{"compound": "diaspore (HAlO2)", "method": "HSE06@PBE", "calculated band-gap energy [eV]": 7.85}
{"compound": "Hf4S3Se5", "space_group": "Cm", "method": "HSE06@PBE", "calculated band-gap energy [eV]": 1.15}
{"compound": "InGaS2", "space_group": "R3m, #160", "method": "PBE0@PBE", "calculated band-gap energy [eV]": 2.25}
{"compound": "(0001)-oriented hexagonal LaCl3 surface", "space_group": "P6_3/m, #176", "system": "4.4 Å thick", "expt.": "bulk LaCl3 (P63/m): band gap 7.0 eV", "method": "r2SCAN meta-GGA", "calculated band-gap energy [eV]": 5.25}
{"compound": "AlBN2", "space_group": "Pmc2_1, #26", "method": "HSE06@PBE", "calculated band-gap energy [eV]": 5.39}
{"compound": "W3Mo2", "space_group": "C2/m", "system": "(100) surface, 10.6 Å film", "method": "GGA-PBE", "calculated band-gap energy [eV]": 0.00}
{"compound": "YNbO4", "space_group": "P21", "system": "(100) surface, 15.3 Å film", "expt.": "bulk YNbO4 (C2/c): band gap 4.1 eV (powder, absorption edge and luminescence excitation)", "method": "HSE06@PBE", "calculated band-gap energy [eV]": 4.53}
{"compound": "(10-10)-oriented Sc2GaN3 surface", "space_group": "P-3m1, #164", "system": "5.4 Å thick", "method": "rev-vdW-DF2", "calculated band-gap energy [eV]": 1.87}